Mg₂ZnTe₃ (No. 9), temperature: 300
functional: Boltzmann equation in PET-MAD, on a structure that the potential relaxed and DFT didn't
mean lattice thermal conductivity at 300 K by the Boltzmann equation in a learned potential: 10.64 W/(m K)
lattice thermal conductivity in its best direction at 300 K by the Boltzmann equation in a learned potential: 11.72 W/(m K)
lattice thermal conductivity in its worst direction at 300 K by the Boltzmann equation in a learned potential: 9.10 W/(m K)
ratio of the best direction's lattice thermal conductivity to the worst's at 300 K by the Boltzmann equation in a learned potential: 1.29
mean lattice thermal conductivity with one isotope of each element at 300 K by the Boltzmann equation in a learned potential: 11.04 W/(m K)
mean width of the phonons, as a share of their frequency, at 300 K by the Boltzmann equation in a learned potential: 0.90 %

LiAsO3 (C2/c), temperature: 300
functional: Boltzmann equation in PET-OMat, on a structure that the potential relaxed and DFT didn't
mean lattice thermal conductivity at 300 K by the Boltzmann equation in a learned potential: 4.08 W/(m K)
lattice thermal conductivity in its best direction at 300 K by the Boltzmann equation in a learned potential: 6.13 W/(m K)
lattice thermal conductivity in its worst direction at 300 K by the Boltzmann equation in a learned potential: 2.97 W/(m K)
ratio of the best direction's lattice thermal conductivity to the worst's at 300 K by the Boltzmann equation in a learned potential: 2.07
mean lattice thermal conductivity with one isotope of each element at 300 K by the Boltzmann equation in a learned potential: 4.09 W/(m K)
mean width of the phonons, as a share of their frequency, at 300 K by the Boltzmann equation in a learned potential: 2.91 %

MgMo₂O₄ (No. 227), temperature: 300
functional: Boltzmann equation in PET-OMat, on a structure that the potential relaxed and DFT didn't
remark: without scattering by spins
mean lattice thermal conductivity at 300 K by the Boltzmann equation in a learned potential: 42.86 W/(m K)
lattice thermal conductivity in its best direction at 300 K by the Boltzmann equation in a learned potential: 42.86 W/(m K)
lattice thermal conductivity in its worst direction at 300 K by the Boltzmann equation in a learned potential: 42.86 W/(m K)
ratio of the best direction's lattice thermal conductivity to the worst's at 300 K by the Boltzmann equation in a learned potential: 1.00
mean lattice thermal conductivity with one isotope of each element at 300 K by the Boltzmann equation in a learned potential: 45.78 W/(m K)
lattice thermal conductivity along a at 300 K by the Boltzmann equation in a learned potential: 42.86 W/(m K)

MgInF₅ (No. 15), temperature: 300
functional: Boltzmann equation in PET-MAD, on a structure that the potential relaxed and DFT didn't
mean lattice thermal conductivity at 300 K by the Boltzmann equation in a learned potential: 3.01 W/(m K)
lattice thermal conductivity in its best direction at 300 K by the Boltzmann equation in a learned potential: 4.34 W/(m K)
lattice thermal conductivity in its worst direction at 300 K by the Boltzmann equation in a learned potential: 2.16 W/(m K)
ratio of the best direction's lattice thermal conductivity to the worst's at 300 K by the Boltzmann equation in a learned potential: 2.00
mean lattice thermal conductivity with one isotope of each element at 300 K by the Boltzmann equation in a learned potential: 3.02 W/(m K)
mean width of the phonons, as a share of their frequency, at 300 K by the Boltzmann equation in a learned potential: 4.59 %

lithium gallium sulfide (No. 33), temperature: 300
functional: Boltzmann equation in PET-MAD, on a structure that the potential relaxed and DFT didn't
mean lattice thermal conductivity at 300 K by the Boltzmann equation in a learned potential: 11.36 W/(m K)
lattice thermal conductivity in its best direction at 300 K by the Boltzmann equation in a learned potential: 12.60 W/(m K)
lattice thermal conductivity in its worst direction at 300 K by the Boltzmann equation in a learned potential: 10.25 W/(m K)
ratio of the best direction's lattice thermal conductivity to the worst's at 300 K by the Boltzmann equation in a learned potential: 1.23
mean lattice thermal conductivity with one isotope of each element at 300 K by the Boltzmann equation in a learned potential: 11.60 W/(m K)
mean width of the phonons, as a share of their frequency, at 300 K by the Boltzmann equation in a learned potential: 0.87 %
measured: thermal conductivity 8.44 W/(m K) (along a, 296.5 K, laser flash)

AGS (No. 122), temperature: 300
functional: Boltzmann equation in PET-MAD, on a structure that the potential relaxed and DFT didn't
mean lattice thermal conductivity at 300 K by the Boltzmann equation in a learned potential: 0.89 W/(m K)
lattice thermal conductivity in its best direction at 300 K by the Boltzmann equation in a learned potential: 0.90 W/(m K)
lattice thermal conductivity in its worst direction at 300 K by the Boltzmann equation in a learned potential: 0.87 W/(m K)
ratio of the best direction's lattice thermal conductivity to the worst's at 300 K by the Boltzmann equation in a learned potential: 1.04
mean lattice thermal conductivity with one isotope of each element at 300 K by the Boltzmann equation in a learned potential: 0.90 W/(m K)
mean width of the phonons, as a share of their frequency, at 300 K by the Boltzmann equation in a learned potential: 4.07 %
measured: thermal conductivity 1.4 W/(m K) (chalcopyrite)

cobalt pyrovanadate (No. 14), temperature: 300
functional: Boltzmann equation in PET-OMat, on a structure that the potential relaxed and DFT didn't
remark: without scattering by spins
mean lattice thermal conductivity at 300 K by the Boltzmann equation in a learned potential: 3.95 W/(m K)
lattice thermal conductivity in its best direction at 300 K by the Boltzmann equation in a learned potential: 4.39 W/(m K)
lattice thermal conductivity in its worst direction at 300 K by the Boltzmann equation in a learned potential: 3.38 W/(m K)
ratio of the best direction's lattice thermal conductivity to the worst's at 300 K by the Boltzmann equation in a learned potential: 1.30
mean lattice thermal conductivity with one isotope of each element at 300 K by the Boltzmann equation in a learned potential: 3.95 W/(m K)
lattice thermal conductivity along a at 300 K by the Boltzmann equation in a learned potential: 3.56 W/(m K)

ordered Ba₀.₅Sr₀.₅Cl₂ (No. 141), temperature: 300
functional: Boltzmann equation in PET-MAD, on a structure that the potential relaxed and DFT didn't
mean lattice thermal conductivity at 300 K by the Boltzmann equation in a learned potential: 1.74 W/(m K)
lattice thermal conductivity in its best direction at 300 K by the Boltzmann equation in a learned potential: 1.79 W/(m K)
lattice thermal conductivity in its worst direction at 300 K by the Boltzmann equation in a learned potential: 1.65 W/(m K)
ratio of the best direction's lattice thermal conductivity to the worst's at 300 K by the Boltzmann equation in a learned potential: 1.08
mean lattice thermal conductivity with one isotope of each element at 300 K by the Boltzmann equation in a learned potential: 1.75 W/(m K)
mean width of the phonons, as a share of their frequency, at 300 K by the Boltzmann equation in a learned potential: 5.00 %

silicon nitride (No. 176), temperature: 300, grain: 20
functional: Boltzmann equation in PET-MAD, on a structure that the potential relaxed and DFT didn't
mean lattice thermal conductivity at 300 K by the Boltzmann equation in a learned potential: 165.04 W/(m K)
lattice thermal conductivity in its best direction at 300 K by the Boltzmann equation in a learned potential: 273.37 W/(m K)
lattice thermal conductivity in its worst direction at 300 K by the Boltzmann equation in a learned potential: 110.88 W/(m K)
ratio of the best direction's lattice thermal conductivity to the worst's at 300 K by the Boltzmann equation in a learned potential: 2.47
mean lattice thermal conductivity with one isotope of each element at 300 K by the Boltzmann equation in a learned potential: 173.33 W/(m K)
mean width of the phonons, as a share of their frequency, at 300 K by the Boltzmann equation in a learned potential: 0.20 %
measured: Si3N4 (phase not stated): thermal conductivity 19 W/(m K) (ceramic, hot pressed)

alpha-Zn3(PO4)2 (C2/c), temperature: 300
functional: Boltzmann equation in PET-OMat, on a structure that the potential relaxed and DFT didn't
mean lattice thermal conductivity at 300 K by the Boltzmann equation in a learned potential: 2.55 W/(m K)
lattice thermal conductivity in its best direction at 300 K by the Boltzmann equation in a learned potential: 2.75 W/(m K)
lattice thermal conductivity in its worst direction at 300 K by the Boltzmann equation in a learned potential: 2.24 W/(m K)
ratio of the best direction's lattice thermal conductivity to the worst's at 300 K by the Boltzmann equation in a learned potential: 1.23
mean lattice thermal conductivity with one isotope of each element at 300 K by the Boltzmann equation in a learned potential: 2.57 W/(m K)
mean width of the phonons, as a share of their frequency, at 300 K by the Boltzmann equation in a learned potential: 3.12 %

Ca₂MgCl₆ (No. 12), temperature: 300
functional: Boltzmann equation in PET-OMat, on a structure that the potential relaxed and DFT didn't
mean lattice thermal conductivity at 300 K by the Boltzmann equation in a learned potential: 2.09 W/(m K)
lattice thermal conductivity in its best direction at 300 K by the Boltzmann equation in a learned potential: 3.38 W/(m K)
mean lattice thermal conductivity with one isotope of each element at 300 K by the Boltzmann equation in a learned potential: 2.10 W/(m K)
mean width of the phonons, as a share of their frequency, at 300 K by the Boltzmann equation in a learned potential: 5.80 %
share of the lattice thermal conductivity that is tunnelling between modes at 300 K by the Boltzmann equation in a learned potential: 11.00 %
share of the heat-carrying phonons' scattering that is by four-phonon collisions at 300 K by the Boltzmann equation in a learned potential: 14.0 %

La₂InTe (No. 63), temperature: 300
functional: Boltzmann equation in PET-MAD, on a structure that the potential relaxed and DFT didn't
remark: without scattering by electrons; metallic, and in good metals electrons carry most of the heat; the lattice part leaves out scattering by electrons, so may be too high
mean lattice thermal conductivity at 300 K by the Boltzmann equation in a learned potential: 6.28 W/(m K)
lattice thermal conductivity in its best direction at 300 K by the Boltzmann equation in a learned potential: 8.42 W/(m K)
lattice thermal conductivity in its worst direction at 300 K by the Boltzmann equation in a learned potential: 3.07 W/(m K)
ratio of the best direction's lattice thermal conductivity to the worst's at 300 K by the Boltzmann equation in a learned potential: 2.74
mean lattice thermal conductivity with one isotope of each element at 300 K by the Boltzmann equation in a learned potential: 6.33 W/(m K)
lattice thermal conductivity along a at 300 K by the Boltzmann equation in a learned potential: 7.35 W/(m K)

cuprite dicopper oxide, temperature: 300
functional: Boltzmann equation in PET-MAD, on a structure that the potential relaxed and DFT didn't
mean lattice thermal conductivity at 300 K by the Boltzmann equation in a learned potential: 4.37 W/(m K)
lattice thermal conductivity in its best direction at 300 K by the Boltzmann equation in a learned potential: 4.37 W/(m K)
lattice thermal conductivity in its worst direction at 300 K by the Boltzmann equation in a learned potential: 4.37 W/(m K)
ratio of the best direction's lattice thermal conductivity to the worst's at 300 K by the Boltzmann equation in a learned potential: 1.00
mean lattice thermal conductivity with one isotope of each element at 300 K by the Boltzmann equation in a learned potential: 4.43 W/(m K)
mean width of the phonons, as a share of their frequency, at 300 K by the Boltzmann equation in a learned potential: 4.12 %
measured: thermal conductivity 5.58 W/(m K) (cuprite, 299 K)

ordered BeTe₀.₇₅Se₀.₂₅ (No. 115), temperature: 300
functional: Boltzmann equation in PET-MAD, on a structure that the potential relaxed and DFT didn't
mean lattice thermal conductivity at 300 K by the Boltzmann equation in a learned potential: 39.15 W/(m K)
lattice thermal conductivity in its best direction at 300 K by the Boltzmann equation in a learned potential: 43.18 W/(m K)
lattice thermal conductivity in its worst direction at 300 K by the Boltzmann equation in a learned potential: 31.07 W/(m K)
ratio of the best direction's lattice thermal conductivity to the worst's at 300 K by the Boltzmann equation in a learned potential: 1.39
mean lattice thermal conductivity with one isotope of each element at 300 K by the Boltzmann equation in a learned potential: 51.64 W/(m K)
mean width of the phonons, as a share of their frequency, at 300 K by the Boltzmann equation in a learned potential: 0.40 %

Cu₂HgSnSeS₃ (No. 8), temperature: 300
functional: Boltzmann equation in PET-MAD, on a structure that the potential relaxed and DFT didn't
mean lattice thermal conductivity at 300 K by the Boltzmann equation in a learned potential: 1.58 W/(m K)
lattice thermal conductivity in its best direction at 300 K by the Boltzmann equation in a learned potential: 1.78 W/(m K)
lattice thermal conductivity in its worst direction at 300 K by the Boltzmann equation in a learned potential: 1.19 W/(m K)
ratio of the best direction's lattice thermal conductivity to the worst's at 300 K by the Boltzmann equation in a learned potential: 1.50
mean lattice thermal conductivity with one isotope of each element at 300 K by the Boltzmann equation in a learned potential: 1.59 W/(m K)
mean width of the phonons, as a share of their frequency, at 300 K by the Boltzmann equation in a learned potential: 3.89 %

Li₂BeSiS₄ (No. 7), temperature: 300
functional: Boltzmann equation in PET-MAD, on a structure that the potential relaxed and DFT didn't
mean lattice thermal conductivity at 300 K by the Boltzmann equation in a learned potential: 12.78 W/(m K)
lattice thermal conductivity in its best direction at 300 K by the Boltzmann equation in a learned potential: 13.01 W/(m K)
lattice thermal conductivity in its worst direction at 300 K by the Boltzmann equation in a learned potential: 12.39 W/(m K)
ratio of the best direction's lattice thermal conductivity to the worst's at 300 K by the Boltzmann equation in a learned potential: 1.05
mean lattice thermal conductivity with one isotope of each element at 300 K by the Boltzmann equation in a learned potential: 12.94 W/(m K)
mean width of the phonons, as a share of their frequency, at 300 K by the Boltzmann equation in a learned potential: 0.87 %

MgV₃O₇ (No. 62), temperature: 300, grain: 20
functional: Boltzmann equation in PET-OMat, on a structure that the potential relaxed and DFT didn't
remark: without scattering by spins
mean lattice thermal conductivity at 300 K by the Boltzmann equation in a learned potential: 3.37 W/(m K)
lattice thermal conductivity in its best direction at 300 K by the Boltzmann equation in a learned potential: 4.28 W/(m K)
lattice thermal conductivity in its worst direction at 300 K by the Boltzmann equation in a learned potential: 2.52 W/(m K)
ratio of the best direction's lattice thermal conductivity to the worst's at 300 K by the Boltzmann equation in a learned potential: 1.69
mean lattice thermal conductivity with one isotope of each element at 300 K by the Boltzmann equation in a learned potential: 3.38 W/(m K)
lattice thermal conductivity along a at 300 K by the Boltzmann equation in a learned potential: 2.52 W/(m K)

NbO(AsO₄) (No. 85), temperature: 300
functional: Boltzmann equation in PET-MAD, on a structure that the potential relaxed and DFT didn't
mean lattice thermal conductivity at 300 K by the Boltzmann equation in a learned potential: 9.52 W/(m K)
lattice thermal conductivity in its best direction at 300 K by the Boltzmann equation in a learned potential: 10.97 W/(m K)
lattice thermal conductivity in its worst direction at 300 K by the Boltzmann equation in a learned potential: 6.61 W/(m K)
ratio of the best direction's lattice thermal conductivity to the worst's at 300 K by the Boltzmann equation in a learned potential: 1.66
mean lattice thermal conductivity with one isotope of each element at 300 K by the Boltzmann equation in a learned potential: 9.53 W/(m K)
mean width of the phonons, as a share of their frequency, at 300 K by the Boltzmann equation in a learned potential: 1.31 %

Ca2Sn3O8 (C2/m), temperature: 300
functional: Boltzmann equation in PET-MAD, on a structure that the potential relaxed and DFT didn't
mean lattice thermal conductivity at 300 K by the Boltzmann equation in a learned potential: 9.81 W/(m K)
lattice thermal conductivity in its best direction at 300 K by the Boltzmann equation in a learned potential: 11.57 W/(m K)
lattice thermal conductivity in its worst direction at 300 K by the Boltzmann equation in a learned potential: 6.34 W/(m K)
ratio of the best direction's lattice thermal conductivity to the worst's at 300 K by the Boltzmann equation in a learned potential: 1.82
mean lattice thermal conductivity with one isotope of each element at 300 K by the Boltzmann equation in a learned potential: 10.01 W/(m K)
mean width of the phonons, as a share of their frequency, at 300 K by the Boltzmann equation in a learned potential: 1.30 %

MnHfCl₆ (No. 163), temperature: 300
functional: Boltzmann equation in PET-OMat, on a structure that the potential relaxed and DFT didn't
remark: without scattering by spins
mean lattice thermal conductivity at 300 K by the Boltzmann equation in a learned potential: 1.33 W/(m K)
lattice thermal conductivity in its best direction at 300 K by the Boltzmann equation in a learned potential: 1.89 W/(m K)
mean lattice thermal conductivity with one isotope of each element at 300 K by the Boltzmann equation in a learned potential: 1.34 W/(m K)

K₂Cu₃Ge₅O₁₄ (No. 2), temperature: 300
functional: Boltzmann equation in PET-OMat, on a structure that the potential relaxed and DFT didn't
remark: without scattering by spins
mean lattice thermal conductivity at 300 K by the Boltzmann equation in a learned potential: 1.51 W/(m K)
lattice thermal conductivity in its best direction at 300 K by the Boltzmann equation in a learned potential: 2.17 W/(m K)
lattice thermal conductivity in its worst direction at 300 K by the Boltzmann equation in a learned potential: 0.77 W/(m K)
ratio of the best direction's lattice thermal conductivity to the worst's at 300 K by the Boltzmann equation in a learned potential: 2.80
mean lattice thermal conductivity with one isotope of each element at 300 K by the Boltzmann equation in a learned potential: 1.52 W/(m K)
lattice thermal conductivity along a at 300 K by the Boltzmann equation in a learned potential: 1.21 W/(m K)

Cu₂SiSe₃ (No. 9), temperature: 300
functional: Boltzmann equation in PET-MAD, on a structure that the potential relaxed and DFT didn't
mean lattice thermal conductivity at 300 K by the Boltzmann equation in a learned potential: 3.10 W/(m K)
lattice thermal conductivity in its best direction at 300 K by the Boltzmann equation in a learned potential: 3.60 W/(m K)
lattice thermal conductivity in its worst direction at 300 K by the Boltzmann equation in a learned potential: 2.61 W/(m K)
ratio of the best direction's lattice thermal conductivity to the worst's at 300 K by the Boltzmann equation in a learned potential: 1.38
mean lattice thermal conductivity with one isotope of each element at 300 K by the Boltzmann equation in a learned potential: 3.13 W/(m K)
mean width of the phonons, as a share of their frequency, at 300 K by the Boltzmann equation in a learned potential: 4.09 %

ordered Mg₀.₂Zn₀.₈Te (No. 82), temperature: 300
functional: Boltzmann equation in PET-MAD, on a structure that the potential relaxed and DFT didn't
mean lattice thermal conductivity at 300 K by the Boltzmann equation in a learned potential: 19.27 W/(m K)
lattice thermal conductivity in its best direction at 300 K by the Boltzmann equation in a learned potential: 19.52 W/(m K)
lattice thermal conductivity in its worst direction at 300 K by the Boltzmann equation in a learned potential: 18.78 W/(m K)
ratio of the best direction's lattice thermal conductivity to the worst's at 300 K by the Boltzmann equation in a learned potential: 1.04
mean lattice thermal conductivity with one isotope of each element at 300 K by the Boltzmann equation in a learned potential: 19.96 W/(m K)
mean width of the phonons, as a share of their frequency, at 300 K by the Boltzmann equation in a learned potential: 1.00 %

Pt₂Se₃ (No. 166), temperature: 300, grain: 50
functional: Boltzmann equation in PET-MAD, on a structure that the potential relaxed and DFT didn't
remark: without scattering by electrons; metallic, and in good metals electrons carry most of the heat; the lattice part leaves out scattering by electrons, so may be too high
mean lattice thermal conductivity at 300 K by the Boltzmann equation in a learned potential: 20.06 W/(m K)
mean lattice thermal conductivity with one isotope of each element at 300 K by the Boltzmann equation in a learned potential: 20.85 W/(m K)
mean lattice thermal conductivity in grains of 50 nm at 300 K by the Boltzmann equation in a learned potential: 8.04 W/(m K)

AgGaSe2 (I-42d), temperature: 300
functional: Boltzmann equation in PET-MAD, on a structure that the potential relaxed and DFT didn't
mean lattice thermal conductivity at 300 K by the Boltzmann equation in a learned potential: 0.944 W/(m K)
lattice thermal conductivity in its best direction at 300 K by the Boltzmann equation in a learned potential: 0.99 W/(m K)
lattice thermal conductivity in its worst direction at 300 K by the Boltzmann equation in a learned potential: 0.85 W/(m K)
ratio of the best direction's lattice thermal conductivity to the worst's at 300 K by the Boltzmann equation in a learned potential: 1.16
mean lattice thermal conductivity with one isotope of each element at 300 K by the Boltzmann equation in a learned potential: 0.95 W/(m K)
mean width of the phonons, as a share of their frequency, at 300 K by the Boltzmann equation in a learned potential: 4.40 %
measured: thermal conductivity 1.1 W/(m K) (295 K, earlier value)

magnesium silicon nitride (No. 33), temperature: 300
functional: Boltzmann equation in PET-MAD, on a structure that the potential relaxed and DFT didn't
mean lattice thermal conductivity at 300 K by the Boltzmann equation in a learned potential: 48.55 W/(m K)
lattice thermal conductivity in its best direction at 300 K by the Boltzmann equation in a learned potential: 49.79 W/(m K)
lattice thermal conductivity in its worst direction at 300 K by the Boltzmann equation in a learned potential: 46.38 W/(m K)
ratio of the best direction's lattice thermal conductivity to the worst's at 300 K by the Boltzmann equation in a learned potential: 1.07
mean lattice thermal conductivity with one isotope of each element at 300 K by the Boltzmann equation in a learned potential: 50.61 W/(m K)
mean width of the phonons, as a share of their frequency, at 300 K by the Boltzmann equation in a learned potential: 0.47 %

two-layer pseudowollastonite (calcium metasilicate), temperature: 300
functional: Boltzmann equation in PET-MAD, on a structure that the potential relaxed and DFT didn't
mean lattice thermal conductivity at 300 K by the Boltzmann equation in a learned potential: 1.51 W/(m K)
lattice thermal conductivity in its best direction at 300 K by the Boltzmann equation in a learned potential: 1.60 W/(m K)
lattice thermal conductivity in its worst direction at 300 K by the Boltzmann equation in a learned potential: 1.39 W/(m K)
ratio of the best direction's lattice thermal conductivity to the worst's at 300 K by the Boltzmann equation in a learned potential: 1.15
mean lattice thermal conductivity with one isotope of each element at 300 K by the Boltzmann equation in a learned potential: 1.52 W/(m K)
mean width of the phonons, as a share of their frequency, at 300 K by the Boltzmann equation in a learned potential: 7.32 %
measured: CaSiO3 (wollastonite, P-1): thermal conductivity 4.03 W/(m K) (polycrystal, 298 K, average over crystal orientations)

triclinic magnesium pyroborate, temperature: 300
functional: Boltzmann equation in PET-MAD, on a structure that the potential relaxed and DFT didn't
mean lattice thermal conductivity at 300 K by the Boltzmann equation in a learned potential: 8.43 W/(m K)
lattice thermal conductivity in its best direction at 300 K by the Boltzmann equation in a learned potential: 10.40 W/(m K)
lattice thermal conductivity in its worst direction at 300 K by the Boltzmann equation in a learned potential: 6.60 W/(m K)
ratio of the best direction's lattice thermal conductivity to the worst's at 300 K by the Boltzmann equation in a learned potential: 1.58
mean lattice thermal conductivity with one isotope of each element at 300 K by the Boltzmann equation in a learned potential: 8.57 W/(m K)
mean width of the phonons, as a share of their frequency, at 300 K by the Boltzmann equation in a learned potential: 1.55 %

Ag₂InGaTe₄ (No. 82), temperature: 300
functional: Boltzmann equation in PET-OMAD, on a structure that the potential relaxed and DFT didn't
mean lattice thermal conductivity at 300 K by the Boltzmann equation in a learned potential: 1.89 W/(m K)
lattice thermal conductivity in its best direction at 300 K by the Boltzmann equation in a learned potential: 1.95 W/(m K)
lattice thermal conductivity in its worst direction at 300 K by the Boltzmann equation in a learned potential: 1.78 W/(m K)
ratio of the best direction's lattice thermal conductivity to the worst's at 300 K by the Boltzmann equation in a learned potential: 1.09
mean lattice thermal conductivity with one isotope of each element at 300 K by the Boltzmann equation in a learned potential: 1.90 W/(m K)
mean width of the phonons, as a share of their frequency, at 300 K by the Boltzmann equation in a learned potential: 3.78 %

CdGa3As3Se (Pmm2), temperature: 300, grain: 20
functional: Boltzmann equation in PET-MAD, on a structure that the potential relaxed and DFT didn't
mean lattice thermal conductivity at 300 K by the Boltzmann equation in a learned potential: 6.76 W/(m K)
lattice thermal conductivity in its best direction at 300 K by the Boltzmann equation in a learned potential: 8.48 W/(m K)
lattice thermal conductivity in its worst direction at 300 K by the Boltzmann equation in a learned potential: 4.14 W/(m K)
ratio of the best direction's lattice thermal conductivity to the worst's at 300 K by the Boltzmann equation in a learned potential: 2.05
mean lattice thermal conductivity with one isotope of each element at 300 K by the Boltzmann equation in a learned potential: 6.85 W/(m K)
mean width of the phonons, as a share of their frequency, at 300 K by the Boltzmann equation in a learned potential: 1.22 %

niningerite (magnesium sulphide), temperature: 300
functional: Boltzmann equation in PET-MAD, on a structure that the potential relaxed and DFT didn't
mean lattice thermal conductivity at 300 K by the Boltzmann equation in a learned potential: 17.80 W/(m K)
lattice thermal conductivity in its best direction at 300 K by the Boltzmann equation in a learned potential: 17.80 W/(m K)
lattice thermal conductivity in its worst direction at 300 K by the Boltzmann equation in a learned potential: 17.80 W/(m K)
ratio of the best direction's lattice thermal conductivity to the worst's at 300 K by the Boltzmann equation in a learned potential: 1.00
mean lattice thermal conductivity with one isotope of each element at 300 K by the Boltzmann equation in a learned potential: 18.76 W/(m K)
mean width of the phonons, as a share of their frequency, at 300 K by the Boltzmann equation in a learned potential: 1.31 %

CaCd3O4 (Imm2), temperature: 300
functional: Boltzmann equation in PET-MAD, on a structure that the potential relaxed and DFT didn't
mean lattice thermal conductivity at 300 K by the Boltzmann equation in a learned potential: 12.38 W/(m K)
lattice thermal conductivity in its best direction at 300 K by the Boltzmann equation in a learned potential: 18.77 W/(m K)
lattice thermal conductivity in its worst direction at 300 K by the Boltzmann equation in a learned potential: 7.69 W/(m K)
ratio of the best direction's lattice thermal conductivity to the worst's at 300 K by the Boltzmann equation in a learned potential: 2.44
mean lattice thermal conductivity with one isotope of each element at 300 K by the Boltzmann equation in a learned potential: 12.59 W/(m K)
mean width of the phonons, as a share of their frequency, at 300 K by the Boltzmann equation in a learned potential: 2.58 %